Simulation summary

- SnO2 [Fd-3m]: DFT (LDA) static dielectric constant 7 [observed: SnO2 (P42/mnm): static permittivity 13 (298 K)]
- AlN [F-43m]: DFT-PBEsol static dielectric constant 9 [observed: AlN (F-43m): static permittivity 8.07 (film, from the ellipsometric dielectric function)]
- K2SbNbO6 [Fm-3m]: DFT-PBE static dielectric constant 26
- BiScSeTe2 [#160]: PBE+D3(BJ) (remark: doubtful) static dielectric constant 40
- YGa4AlN6 [#8]: DFT-PBE static dielectric constant 12
- B1 NaH, +1% biaxial strain in the (001) plane: DFT-PBE static dielectric constant 11
- alpha-quartz GeO2 [#154]: DFT-PBEsol static dielectric constant 6 [observed: GeO2 (P42/mnm): static permittivity 14.5 (single crystal, in the basal plane, infrared reflectance)]
- MgCd3Te4 [#38]: DFT-PBE (remark: doubtful) static dielectric constant 11
- SnGeSi2O8 [#71], at 3 GPa: DFT-PBEsol static dielectric constant 13
- rock-salt NaCl [Fm-3m]: DFT-PBE static dielectric constant 7 [observed: static permittivity 5.62 (static)]
- tetragonal HfO2: DFT-PBE static dielectric constant 137 [observed: HfO2 (phase not stated): static permittivity 25 (298 K)]
- O3-type NaCoO2: DFT-PBE (remark: doubtful) static dielectric constant 11
- Al2PAs [#31]: DFT-PBEsol (remark: doubtful) static dielectric constant 11
- Ga3P2As [#44]: r2SCAN+D3(BJ)-ATM static dielectric constant 12
- BiOF [#166], -3.6% biaxial strain in the (0001) plane, other dimensions held: DFT-PBEsol static dielectric constant 24
- LiGaSiO4 [#12], at 4 GPa: DFT-PBEsol static dielectric constant 10